According to revPBE, the (100) surface plane of Mn2HgS3 (space group Imm2, orthorhombic) (slab thickness = 4.1 Å) has a net magnetization of 1.67 μB/atom.
At the SCAN level, a neutral phosphorus vacancy in Al4PBi2Sb (space group P3m1, trigonal) (32-atom supercell) shows a density of states within about 0.4 eV of the Fermi energy of 0.164 states/eV per atom.
At the PBE level, In3Ga3AsSb5 (space group Cm, monoclinic) shows a calculated energy band gap of 0.00 eV.
According to PBEsol, the (010) surface plane of NbRu3Al2 (space group Cmmm, orthorhombic) (slab thickness = 19.1 Å) has a specific surface energy of 2.42 J/m^2.
According to r²SCAN+D3(BJ), an ultrathin sheet of epsilon-GaTe (1L) has an ionization potential of 5.51 eV. In the lab, GaTe (C2/m) shows an ionisation energy of 4.95 eV.
According to PBE, the (110) surface plane of HfZrC2 (space group P4/mmm, tetragonal) (slab thickness = 4.7 Å) has a specific surface energy of 1.75 J/m^2.
According to PBE, the (11-20) surface plane of Sn3CGe2 (space group P3m1, trigonal) (slab thickness = 4.1 Å) has an ionization potential of 4.47 eV.
According to PBEsol, a sheet of In3GaSe4 (remark: doubtful: the cell and its end members may not have kept one structure) has a mixing enthalpy ΔH_mix with respect to InSe and GaSe in the same 2D structure of 7.488 meV per atom.
At the HSE06@PBE level, β-NbNO shows a calculated energy band gap of 3.05 eV. When NbNO (P21/c) is measured, the optical gap is 2.1 eV (at an unstated temperature, on a film).
According to PBEsol, a thin film exposing the (001) face of NiSi (thickness ~11 Å, Co replacing the outermost Ni atoms) has a density of states within about 0.2 eV of the Fermi energy of 0.373 states/eV per atom.
According to r²SCAN+rVV10, the (11-20) surface plane of PtNi2CuAl6 (space group P3m1, trigonal) (slab thickness = 4.1 Å) (remark: doubtful) has a density of states within about 0.2 eV of the Fermi energy of 0.533 states/eV per atom.
According to PBEsol, a neutral platinum vacancy (5-fold site) in YPt2Si2 (space group P4/nmm, tetragonal) (relative to the pure elements, supercell of 30 atoms) (remark: doubtful) has an energy of formation of 3.11 eV.